compound; symmetry; system; experiment; functional; remark; result
HfSiC2; R3m; -; -; PBEsol; -; calculated band gap 1.18 eV
beryllium cobalt silicide BeCo2Si; Fm-3m, #225; (110) slab, film thickness 7.5 Å; -; LDA; -; density of electronic states g(E) within roughly 0.2 eV on either side of the Fermi level 0.663 states/eV per atom
iridium molybdenum oxide IrMoO5; Amm2, #38; neutral iridium vacancy (VIr), 28-atom supercell, referenced to the pure elements; -; PBEsol; -; energy of formation 2.16 eV
HfSnSe2Te2; Pm; -; -; LDA; -; density of electronic states g(E) within roughly 0.2 eV on either side of the Fermi level 0.296 states/eV per atom
wurtzite CdS; P6_3mc, #186; -; volume 25.12 Å³/atom (diffraction); Stillinger-Weber (force field); -; volume 24.8 Å³ per atom
BAlAsSb; R3m, #160; (11-20) slab, film thickness 3.9 Å; -; PBE; -; γ_surf 0.57 J m⁻²
titanium niobium nitride Ti2NbN3; Immm, #71; -; -; RPBE; -; density of electronic states g(E) within roughly 0.2 eV on either side of the Fermi level 0.429 states/eV per atom
MgZnCl4; P-4m2; Se substituting for Cl (next to 2 Zn), 12.5% Se; -; PBE0@PBE; doubtful; calculated widest band gap in the vicinity of the Fermi level 2.799 eV
TaNbAsP; Imm2, #44; (100) slab, film thickness 6.7 Å; -; PBEsol; -; density of electronic states g(E) within roughly 0.2 eV on either side of the Fermi level 0.517 states/eV per atom
rock salt TiC; -; (001) slab, film thickness 10.7 Å; TiC (Fm-3m): mean surface energy 1.19 J/m² (polycrystal); PBE; -; γ_surf 1.70 J m⁻²
Ta3Ge4Si2; C222; (001) surface, 20.0 Å film; -; LDA; doubtful: it includes the strain energy of another functional's geometry; γ_surf 2.09 J m⁻²
ordered Sn0.5Si0.5O2; I-4, #82; (100) slab, film thickness 5.3 Å; -; PBE; -; γ_surf 0.57 J m⁻²